compound, space group, system, method, remark, result, lab value
Mn2Fe2Ni3, I4mm, -, DFT (PBEsol), doubtful, formation energy -0.02 eV per atom, -
WSiC2, R3m, "Ge incorporated on the C sublattice (site 3 of 8), x_Ge = 3.12%", DFT (PBEsol), "doubtful: the cells may differ in a second way, such as a distortion that only some of them made, so their differences needn't come from the stated change", density of states within about 0.4 eV of the Fermi level 0.284 states/eV per atom, -
Ag2AlGaSSe3, P1, -, PET-OMat-S (machine-learned potential), -, formation energy -0.56 eV per atom, -
Mg2FeRh4Ge, P4/mmm, "neutral Fe vacancy defect, 32-atom supercell, referenced to the pure elements", DFT (PBEsol), -, formation energy 2.25 eV, -
EuCd2Sb2, P-3m1, -, HSE06 hybrid DFT, doubtful, calculated band gap 0.29 eV, "band gap 0.52 eV (4 K, infrared transmission edge)"
SrAl2Te4, Cccm, -, HSE06 hybrid DFT, -, calculated widest gap near the Fermi level 2.257 eV; calculated gap between filled and empty levels 2.257 eV, -
hafnium disulfide, Fd-3m, -, r2SCAN meta-GGA, -, density 5.848 g/cm³; mean distance to the nearest neighbour 2.543 Å; mean distance from Hf to its 6 nearest neighbours 2.543 Å, "HfS2 (hexagonal, P-3m1): density 6.03 g/cm³ (theoretical density)"
BaScO3, Pm-3m, "Bi incorporated on the Sc sublattice, on 1 of 8 sublattice sites", r2SCAN meta-GGA, -, substitution energy 3.67 eV, -
KMgSbCl6, P312, "(11-20) surface, 10.0-Å-thick slab", HSE06 hybrid DFT, -, calculated smallest direct gap 4.248 eV, -
Y5GeTe4, I4/m, "(001) surface, 12.0-Å-thick slab", DFT (PBEsol), -, surface energy 0.51 J/m², -
K2CdGeO4, I-4, "(100) surface, 11.8-Å-thick slab", HSE06 hybrid DFT, -, electron affinity 2.73 eV, -
Au2CuSn, R3m, "Pd incorporated on the Au sublattice (10-fold site), on 1 of 16 sublattice sites", HSE06 hybrid DFT, -, substitution energy -0.78 eV, -
Hf2TiSnTe5S3, Pm, -, r2SCAN+D3(BJ), -, density of states within about 0.4 eV of the Fermi level 0.273 states/eV per atom; energy of mixing from Hf2TiSnS8 and Hf2TiSnTe8 in the P2/m structure 36.80 meV/atom, -
Ti4CrPd3, P4/mmm, "(110) surface, 4.1-Å-thick slab", DFT (PBEsol), -, density of states within about 0.2 eV of the Fermi level 1.489 states/eV per atom; spin polarisation near the Fermi level 10.70 %; largest spin moment on one atom 0.517 μB, -
NpPd2Ge2, I4/mmm, "(100) surface, 8.2-Å-thick slab", HSE06 hybrid DFT, -, net magnetic moment 0.91 μB per atom, -
Ni8Sb, I4/mmm, -, HSE12s, -, density of states within about 0.2 eV of the Fermi level 0.360 states/eV per atom; spin polarisation near the Fermi level -38.27 %; largest spin moment on one atom 0.901 μB, -
potassium chromite, P6_3/mmc, "neutral O vacancy defect, periodic cell with 32 atoms", TM, "not the ground state; doubtful: the run may have ended in a false, metastable or unconverged electronic or spin state", net spin moment of the cell 20 μB; largest spin moment on one atom 2.812 μB, -
BeO, P42/mnm, "Pt substituting for Be, 1 in 32", B3PW91, -, calculated widest gap near the Fermi level 2.683 eV; calculated gap between filled and empty levels 2.594 eV; net spin moment of the cell 2 μB; largest spin moment on one atom 1.307 μB, "undoped BeO (wurtzite, P63mc): band gap 10.6 eV"
Cs2KMoBr4Cl2, I4/mmm, -, DD-r2SCANH, -, net magnetic moment 0.30 μB per atom, -
Ta8Ni, I4/mmm, "(110) surface, 13.5-Å-thick slab", r2SCAN meta-GGA, -, density of states within about 0.2 eV of the Fermi level 1.069 states/eV per atom, -
In2Te, C2/m, "(010) surface, 10.9-Å-thick slab", DFT (PBEsol), -, work function 4.18 eV, -
CeNi2Al3, P6/mmm, "neutral Ce vacancy, 36-atom cell, from the pure elements", SevenNet-l3i5 (machine-learned potential), -, formation energy 3.86 eV, -
Au3Ag2Zn2, C2/m, -, optB88-vdW, -, density of states within about 0.2 eV of the Fermi level 0.253 states/eV per atom, -
HfTiGe2O8, Imm2, "neutral Ti-on-Ge antisite defect (site 2 of 2), 24-atom supercell, referenced to the pure elements", MACE-MPA-0 (machine-learned potential), -, formation energy -4.43 eV, -
2H-AuAlO2, P63/mmc, -, revTPSS, -, calculated band gap 0.71 eV, -
Pb7S2Se3Te2, P-1, "neutral Li interstitial, 28-atom supercell, referenced to the pure elements", PET-OMAD-S (machine-learned potential), -, formation energy -0.80 eV, -
NaAuSe2, P2_1/c, -, HISS, -, calculated band gap 1.88 eV, -
InAl4Sb5, I-4m2, "(100) surface, 8.8-Å-thick slab", WC, doubtful: it includes the strain energy of another functional's geometry, surface energy 0.61 J/m², -
HgTl4S2, P-1, "(100) surface, 3.9-Å-thick slab", r2SCAN meta-GGA, -, ionization potential 4.58 eV, -
VWAsP, Pmn2_1, "(100) surface, 9.8-Å-thick slab", HSE06 hybrid DFT, doubtful: it includes the strain energy of another functional's geometry, surface energy 2.08 J/m², -
Hf4Zr2CN5, C2/m, "As incorporated on the N sublattice (site 2 of 3), on 1 of 15 sublattice sites", MACE-MPA-0 (machine-learned potential), -, substitution energy 4.43 eV, -
Ti4InBiN2, P-6m2, "(11-20) surface, 6.4-Å-thick slab", DFT (PBEsol), -, work function 3.70 eV, -